compound  symmetry  system  theory  calculated bandgap [eV]  lab value
GeSi2  Imm2  at 0.5 GPa  r²SCANh  1.18  -
cubic Li2CuBi  Fm-3m  -  HSE06  0.00  -
orthorhombic sodium nitrite  Imm2  -2.4% equibiaxial strain in (100)  r2SCAN  2.84  unstrained NaNO2 (Imm2): optical gap = 3.14 eV (single crystal, 298 K, approximate, optical absorption edge)
trigonal MgZnTe2  P3m1  +3% equibiaxial strain in (11-20)  LAK  1.61  -
rhombohedral Ta5Al2C3  R-3m  at the lattice parameters of Hf5Al2C3  PBEsol  0.00  -
trigonal BaCd2CSe  P3m1  -  PBE0  1.23  -
wurtzite lithium chloride  -  -2.4% (0001) biaxial strain, out-of-plane dimension fixed  HSE06@PBE  7.54  unstrained LiCl (Fm-3m): band gap = 9.33 eV
rhombohedral BaSiN2  R3m  -  HSE06@PBE  1.87  BaSiN2 (Cmce): band gap = 4.1 eV (powder, diffuse reflectance)